Benchmark for Ho3Si3O10F (P21/c)

Volume: calculated: r2SCAN meta-GGA 12.19 Å³/atom | measured: 12.30 Å³/atom (diffraction)